With PW91+SOC, we obtain for a two-dimensional crystal of NbS4W (remark: doubtful: it includes the strain energy of another functional's geometry) a formation enthalpy of -0.93 eV per atom. Calculations on CdHg2Te3 in C2 (+3% uniaxial strain along [100]) with LDA yield a volume of 29.5 Å³/atom. With r2SCAN, we obtain for O4SiSn in Cmmm (remark: doubtful: it includes the strain energy of another functional's geometry) a formation enthalpy of -2.20 eV per atom. Calculations on Al5Cu3Pt2 in P4/mmm (-1.5% biaxial strain parallel to (001)) with r2SCAN yield a density of states within about 0.2 eV of the Fermi energy of 0.246 states/eV per atom, an energy difference ΔE with respect to the unstrained lattice of 2.872 meV atom⁻¹ and a mean in-plane normal stress in the tension-positive convention of -1.292 GPa. With GFN1-xTB (tight binding), we obtain for Ge3Si5 in P-43m (uniaxial strain ε = -2.25% along [110]) an energy difference ΔE with respect to the unstrained lattice of 4.188 meV atom⁻¹ and a tension-positive uniaxial stress of -2.622 GPa. With PET-OMat-S (machine-learned potential), we obtain for Ag2AuIr in Pmm2 a formation enthalpy of 0.26 eV per atom. Calculations on AlBNSb in P-6m2 with PBE+D3 yield a formation enthalpy of 0.35 eV per atom. With PW91, we obtain for Ni2MnIn in Fm-3m (-1.6% biaxial strain in the (001) plane) a density of states within about 0.2 eV of the Fermi energy of 0.693 states/eV per atom, a mean Fermi speed of 4.535 10⁵ m/s, a spin polarization near the Fermi level of -36.97 % and a highest spin moment of any atom of 3.585 μB. Measurements on unstrained Ni2MnIn (Fm-3m) find an ordered moment of 3.7 μB (for Mn, 15 K, XMCD). Calculations on LiO2V in I4_1/amd (uniaxial strain ε = -2.4% along [110]) with MACE-MPA-0 (machine-learned potential) yield an energy difference ΔE with respect to the unstrained lattice of 1.033 meV atom⁻¹ and a tension-positive uniaxial stress of -1.470 GPa. With PBE, we obtain for NaMnO2 in P-1 (at 4.5 GPa) (remark: doubtful) an average electron effective mass of 1.45 m_e. With PBE, we obtain for IrIn6Si2O8 in Fm-3m (-2.4% biaxial strain in the (001) plane) a volume of 15.1 Å³/atom. With PBE0@PBE, we obtain for GeLi4O4 in P-1 (using the Li4SiO4 cell parameters) a computed VBM–CBM gap of 6.70 eV.